DFT results

PBEsol run on Ag2Sn(100) in I4/mmm, slab thickness = 5.5 Å finished: density of states within about 0.2 eV of the Fermi level = 0.308 states/eV per atom
PBEsol run on TlInSe, (100) slab, ~11 Å thick, indexed on the ordered crystal's axes, outermost Tl replaced by Cs finished: electron affinity = 1.93 eV
WC run on TiTa2V3C3 in P3m1, Mn substituting for V (site 1 of 3), 1 in 12 (remark: doubtful: it includes the strain energy of another functional's geometry) finished: substitution energy = 0.64 eV
HSEsol run on AlB2-type YB2 in P6/mmm, Sb substituting for Y, 1 in 18 finished: density of states within about 0.4 eV of the Fermi level = 0.216 states/eV per atom
r2SCAN+SOC run on La2AgCu(110) in P4/mmm, slab thickness = 10.5 Å finished: surface energy = 0.82 J/m2
PBEsol+DMFT run on Co3Pt4Ni2, (100) slab, ~8 Å thick, indexed on the ordered crystal's axes, outermost Pt replaced by Al finished: largest lasting moment of a d shell in the paramagnet = 1.702 μB, largest instantaneous moment of a d shell = 1.924 μB
HSE06 run on VB3(001) in C2/m, slab thickness = 11.0 Å (remark: doubtful: it includes the strain energy of another functional's geometry) finished: surface energy = 3.96 J/m2
HSE06 run on Ba2Au5Ge3 in P-4m2, neutral Au vacancy (site 2 of 4), 30-atom cell finished: density of states within about 0.4 eV of the Fermi level = 0.287 states/eV per atom
TM run on ZrVN2 in I41/amd, Co substituting for V, 1 in 8 (remark: not the ground state) finished: density of states within about 0.4 eV of the Fermi level = 0.549 states/eV per atom, spin polarisation near the Fermi level = 45.39 %, net spin moment of the cell = 14.94 μB, largest spin moment on one atom = 2.087 μB
PBEsol run on A15 Nb3Al in Pm-3n, Zn substitutional on Nb, 1/24 substitution finished: density of states within about 0.4 eV of the Fermi level = 1.049 states/eV per atom
HSE06 run on MgHgZnTe3(010) in Cm, slab thickness = 4.5 Å finished: surface energy = 0.19 J/m2
MACE-MPA-0 (machine-learned potential) run on ErH3O3 in P63/m (remark: not the ground state) finished: volume = 8.4 Å³/atom; vs experimental value: volume 8.50 Å³/atom (diffraction)
HSE06 run on TlGaSe2(100) in I4/mcm, slab thickness = 11.9 Å finished: ionization energy = 6.23 eV
PBEsol+DMFT run on MgTiIrPt in I-4m2, (100) surface, 4.1 Å film finished: largest lasting moment of a d shell in the paramagnet = 0.103 μB, largest instantaneous moment of a d shell = 1.558 μB, mass enhancement of the quasiparticles = 1.070
TM run on NbVMo8Si6 in C2, neutral missing Si atom (next to 8 Mo and 2 Si), 32-atom simulation cell, with respect to the elemental phases (remark: doubtful: it includes the strain energy of another functional's geometry) finished: defect formation energy = 2.92 eV
LDA run on Zr2ZnSi in Amm2 finished: density of states within about 0.2 eV of the Fermi level = 0.635 states/eV per atom, mean Fermi velocity = 3.667 10⁵ m/s